Computed values

PBEsol run on Sc-Ru-Co compound Sc4Ru3Co (I4/mmm) finished: N(E) within ~0.4 eV of EF = 0.879 states/eV per atom
optPBE-vdW run on indium tin selenide InSnSe3 (P-1), (001) facet, t_film = 14.4 Å finished: work function φ = 5.27 eV
r2SCAN+D3(BJ) run on indium gallium sulfide InGaS3 (P6_1), Nb replacing In, 1/6 substitution finished: total magnetic moment per cell = 2 μ_B, highest spin magnetic moment among all atomic sites = 1.228 μ_B
DD-r2SCANH run on indium gallium aluminum phosphide InGaAlP3 (P2_1) finished: theoretical widest gap in the density of states around EF = 2.434 eV, theoretical energy separation between the highest filled and lowest empty states = 2.434 eV
r2SCAN run on hafnium tantalum niobium carbide Hf3Ta4NbC8 (P2/m), P replacing C (next to 3 Hf, 1 Nb and 2 Ta), 1/16 substitution finished: a-axis lattice constant = 6.476 angstrom, lattice constant b = 3.231 angstrom, c lattice constant = 9.114 angstrom, average nearest-neighbor distance at the 6-coordinate dopant site = 2.422 angstrom, atomic volume change ΔΩ/Ω0 = 2.903 %
HISS run on W9Sn2Pt16 (Immm), close pair (remark: doubtful: it includes the strain energy of another functional's geometry) finished: E_int of the pair (< 0 for attraction) = -0.228 eV
HSE06 run on silver bismuth selenide Ag3BiSe4 (P-43m) finished: N(E) within ~0.4 eV of EF = 0.376 states/eV per atom
r2SCAN run on V-Mo-Pt compound VMoPt14 (P4/mmm), neutral vacancy on the Pt sublattice (site 4 of 5), supercell of 32 atoms finished: N(E) within ~0.4 eV of EF = 0.955 states/eV per atom, spin polarisation of the electronic states near the Fermi level = 12.03 %, total magnetic moment per cell = 1.821 μ_B, highest spin magnetic moment among all atomic sites = 1.386 μ_B
PBEsol run on Mg3Hf2TaN6 (C2/m), neutral O interstitial, 36-atom cell, from the pure elements finished: formation enthalpy = 0.13 eV
HSE06 run on gallium orthotantalate (GaTaO4) (I4_1md), neutral Ta-on-Ga antisite defect, supercell of 48 atoms finished: theoretical widest gap in the density of states around EF = 2.926 eV, theoretical energy separation between the highest filled and lowest empty states = 1.165 eV [experiment: undoped GaTaO4 (P2/c): band gap 4.61 eV (powder, diffuse reflectance)]
vdW-DF3-opt2 run on Ag4SiO4 (P42/n), (001) surface, 4.6 Å film finished: E_vac − E_CBM = 5.61 eV
HSE06 run on strontium lanthanum silver germanide SrLaAg2Ge2 (P-3m1) finished: theoretical Eg = 0.00 eV
AK13 run on Ca2MgAsSb (Cmc2_1) finished: hole effective mass mh* harmonically averaged over directions = 0.808 m0
r2SCAN run on Au-Ag-Cu-In compound Au2AgCuIn2 (P-4m2), neutral H at an interstitial site, supercell of 24 atoms finished: maximum atomic displacement in the host lattice = 0.247 angstrom
PBEsol run on CaAg11Zn (P-1), neutral Ag vacancy (next to 9 Ag, 2 Ca and 1 Zn), 26-atom cell finished: N(E) within ~0.4 eV of EF = 0.314 states/eV per atom
PET-OMAD-S (machine-learned potential) run on cobalt indium selenide Co4InSe8 (F-43m), Bi replacing In, 1/4 substitution finished: energy of substitution = 1.29 eV
rMS-RPBEl run on Cr-Ir compound CrIr (Pmma) finished: N(E) within ~0.2 eV of EF = 0.823 states/eV per atom
LDA run on InAl2P3 (R3), neutral P vacancy (site 1 of 4), 48-atom cell finished: theoretical widest gap in the density of states around EF = 1.177 eV, theoretical energy separation between the highest filled and lowest empty states = 0.000 eV
HSE06 run on Y-Pd-Al compound YPdAl5 (P4/mmm), neutral vacancy on the Al sublattice (12-fold site), supercell of 28 atoms finished: N(E) within ~0.4 eV of EF = 0.230 states/eV per atom
HSE06 run on barium calcium silver sulfide Ba2CaAg2S4 (C2/m), (010) facet, t_film = 6.1 Å finished: surface energy σ = 0.87 J/m^2
r2SCAN+D3(BJ) run on Zr3SiS8 (P-3m1) finished: compression modulus = 39 GPa
HSE06 run on Zr2CrN3 (Immm), (010) surface, 6.7 Å film (remark: doubtful) finished: work function φ = 2.94 eV
HSE03+SOC run on Tl5F3Br2 (C2/m), (010) surface, 6.4 Å film finished: E_vac − E_CBM = 3.01 eV
HSE06 run on MgPb7Se4S4 (Cm) finished: theoretical Eg = 1.13 eV